Calculated properties

O₆Pb₂SnTi (P4/mmm, tetragonal) was studied in PBE (remark: doubtful: it includes the strain energy of another functional's geometry), where its formation energy equals -1.81 eV/atom. Within revPBE, Al2TaNbSe8 (C2/m) (remark: doubtful: it includes the strain energy of another functional's geometry) is found to have a formation energy of -0.54 eV/atom. O₉Pb₃Ti₂Zr (P4/mmm, tetragonal) was studied in MACE-MPA-0 (machine-learned potential), where its formation energy equals -2.45 eV/atom. PbSrHfSnO6 (P4/mmm) was studied in MACE-MPA-0 (machine-learned potential), where its formation energy equals -2.52 eV/atom. β-brass (CuZn) (Pm-3m) was studied in PBEsol, where its formation energy equals -0.10 eV/atom. In experiments on it, the formation enthalpy is -24.1 kJ/mol (ordered). Br₃CsCu₂ (Cmcm, orthorhombic) was studied in PBEsol, where its formation energy equals -0.91 eV/atom. Within r2SCAN, BePb2S2Se (P3m1) is found to have a formation energy of -0.56 eV/atom. K5TeCl3 (P-62m) was studied in PBEsol (remark: doubtful: it includes the strain energy of another functional's geometry), where its formation energy equals -1.43 eV/atom. Within r2SCAN, CrHfN₃Zr (P3m1, trigonal) is found to have a formation energy of -1.57 eV/atom. Within PET-MAD-S 1.6 (machine-learned potential), B1-molybdenum mononitride (Fm3̄m, cubic) is found to have a formation energy of -0.11 eV/atom. In the lab, MoN (phase not stated) shows a formation enthalpy of -17 kcal/mol. Within PBEsol, Ge₂NiPd₂Ru (P4̄m2, tetragonal) is found to have a formation energy of -0.33 eV/atom. Within SevenNet-l3i5 (machine-learned potential), Na2Mg2SiSe (Pmm2) is found to have a formation energy of -0.32 eV/atom. Within PW91, CrMoN₂ (P3m1, trigonal) (remark: doubtful: it includes the strain energy of another functional's geometry) is found to have a formation energy of -0.66 eV/atom. Within MACE-MPA-0 (machine-learned potential), Cs₂O₄PbSi (P3̄m1, trigonal) is found to have a formation energy of -1.13 eV/atom. Within PBEsol, Se₃TeZn₄ (P3m1, trigonal) is found to have a formation energy of -0.57 eV/atom. Al₄MnNd (Cmcm, orthorhombic) was studied in PBE, where its formation energy equals -0.30 eV/atom. Within PBE, LaFeO3 (R-3c) (started as R-3c) (remark: doubtful: it includes the strain energy of another functional's geometry) is found to have a formation energy of -2.34 eV/atom. Experiment gives LaFeO3 (Pnma) a formation enthalpy of -1374 kJ/mol, or -2.848 eV/atom (298 K). MgCu3O4 (P-43m) was studied in PBEsol (remark: doubtful: it includes the strain energy of another functional's geometry), where its formation energy equals -0.98 eV/atom. Within PBE, Ni₄Ta₃ (R3̄, rhombohedral) is found to have a formation energy of -0.20 eV/atom. Within PBEsol, O₆PtSnY₂ (R3̄, rhombohedral) is found to have a formation energy of -2.14 eV/atom. Within PW91, Al₃GaInN₅ (R3m, rhombohedral) (remark: doubtful: it includes the strain energy of another functional's geometry) is found to have a formation energy of -1.04 eV/atom. ClF₄Ge₄N (Cm, monoclinic) was studied in r2SCAN+rVV10+SOC (remark: doubtful: it includes the strain energy of another functional's geometry), where its formation energy equals -1.33 eV/atom. stishovite (silica) was studied in PBEsol+D3(BJ) (remark: doubtful: it includes the strain energy of another functional's geometry), where its formation energy equals -2.81 eV/atom. Experiment gives SiO2 (P42/mnm) a formation enthalpy of -874.4 kJ/mol (stishovite, 298 K). Within PBE, AlGaLa₂O₆ (R3̄, rhombohedral) is found to have a formation energy of -2.96 eV/atom. Within vdW-DF, Ba₂O₆TiZr (Fm3̄m, cubic) is found to have a formation energy of -3.52 eV/atom. C₂NbTa (Cm, monoclinic) was studied in r2SCAN+SOC (remark: doubtful: it includes the strain energy of another functional's geometry), where its formation energy equals -0.71 eV/atom. O₇Sn₂Sr₃ (Cmcm, orthorhombic) was studied in LDA (remark: doubtful: it includes the strain energy of another functional's geometry), where its formation energy equals -2.69 eV/atom. Ta2NbCN2 (Amm2) was studied in PET-MAD-S 1.6 (machine-learned potential), where its formation energy equals -1.02 eV/atom. Within PBE, Mn4Cd9In (Cmcm) is found to have a formation energy of 0.21 eV/atom. HgMgSeTe (Pmm2, orthorhombic) was studied in PBEsol, where its formation energy equals -0.56 eV/atom. TiNbO4 (R-3m) was studied in LDA (remark: doubtful: it includes the strain energy of another functional's geometry), where its formation energy equals -2.96 eV/atom. Within r2SCAN, GeRu₄Si₃ (R3, rhombohedral) is found to have a formation energy of -0.54 eV/atom.